Simulation summary

Crystal & Symmetry & Case & Functional & Result & experiment \\
\hline
AgCu2O4 & C2/c & Zn dopant on a Cu site, 1/8 substitution & PET-OMAD-S (machine-learned potential) & ΔE_sub -0.67 eV & - \\
YNbN2 & P63/mmc & (11-20) surface, 4.7 Å film & GGA-PBEsol & γ_surf 2.59 J m⁻² & - \\
Cs3F2Cl & P-3m1 & (10-10) surface, 11.4 Å film & GGA-PBEsol & ionization potential (IP) 5.34 eV & - \\
In5AsSb4(1 0 0) & I-4 & 5.1 Å slab & r²SCAN & γ_surf 0.74 J m⁻² & - \\
MgIn2GeO6 & R3 & neutral O vacancy (site 1 of 2), 40-atom cell & evGW@r2SCAN & calculated maximum gap around the Fermi energy 3.455 eV; calculated HOMO-LUMO gap 3.455 eV & - \\
WMo(0 1 0) & Cmme & 4.5 Å slab & optB88-vdW & work function 4.36 eV & - \\
cubic yttrium sesquioxide & - & - & r²SCAN & calculated maximum gap around the Fermi energy 4.670 eV; calculated HOMO-LUMO gap 4.670 eV & band gap 5.5 eV (bixbyite) \\
Ca2MgCu4(1 0 1) & I4/mcm & 9.0 Å slab & r²SCAN & D(E) averaged from about 0.2 eV below to about 0.2 eV above EF 0.469 states/eV per atom & - \\
Ni5AsTe2 & I4/mmm & - & rVV10 & V/N 17.0 Å³ per atom & - \\
U4B3C5 & Pmm2 & - & GGA-PBEsol & V/N 11.3 Å³ per atom & - \\
LaZn2In(0 0 1) & Pmma & 15.3 Å slab & GGA-PBEsol & work function 3.55 eV & - \\
Pd7SnGe2(1 0 0) & I4/mmm & 4.0 Å slab & HISS & work function 4.87 eV & - \\
AgCu3Ni2Sn2 & R-3m & (11-20) surface, 10.7 Å film & BEEF-vdW & calculated VBM–CBM gap 0.00 eV & - \\
SrPdP & P6_3/mmc & S dopant on a P site, 1/8 substitution & PET-MAD-S 1.6 (machine-learned potential) & ΔE_sub -0.86 eV & - \\
AgHg2AlTe4 & I-42m & - & PET-MAD-S 1.6+D3(BJ) (machine-learned potential) & heat of formation -0.29 eV/atom & - \\
MgCd7Te8 & Cm & Cl dopant on a Te site (site 3 of 8), 1/24 substitution & MACE-MPA-0 (machine-learned potential) & ΔE_sub -0.14 eV & - \\
HfZrGe2 & R-3m & - & SCAN+rVV10 & D(E) averaged from about 0.4 eV below to about 0.4 eV above EF 0.258 states/eV per atom & - \\
Au3Sn2 & Fdd2 & (010) surface, 10.4 Å film & TM & calculated VBM–CBM gap 0.00 eV & - \\
Ti3Nb2Ru5 & P2/m & - & PET-OMAD-S (machine-learned potential) & Voigt–Reuss–Hill shear modulus 77.14 GPa; aggregate Young's modulus Y (VRH) 207.1 GPa; ν (Hill average) 0.342; polycrystalline P-wave velocity 5.836 km/s; transverse sound velocity vt of the polycrystalline aggregate 2.857 km/s; elastic Debye temperature θD 390.3 K & - \\
RbCdInI6 & P312 & - & GGA-PBEsol & mh* (harmonic average over directions) 1.087 m_0; Voigt–Reuss–Hill shear modulus 3.78 GPa; aggregate Young's modulus Y (VRH) 10.14 GPa; elastic stiffness constant C11 22.35 GPa; elastic stiffness constant C12 11.48 GPa; elastic stiffness constant C13 8.23 GPa & - \\
LiNi2Si & Fm-3m & (110) surface, 9.7 Å film & HSE & calculated VBM–CBM gap 0.00 eV & - \\
Pd8GaGe2 & Immm & - & r2SCAN+SOC & D(E) averaged from about 0.4 eV below to about 0.4 eV above EF 0.334 states/eV per atom & - \\
uranium nitride chloride (UNCl) & P4/nmm & S dopant on a N site, 1/8 substitution & PBEsol+U & net magnetic moment of the simulation cell (spin only) 17 Bohr magnetons; maximum local spin moment 2.222 Bohr magnetons & - \\
Ba2ZnAsSb & P2_1/m & neutral missing As atom, supercell size: 30 atoms, reference: pure elements & PET-OMAD-S (machine-learned potential) & E_form 1.89 eV & - \\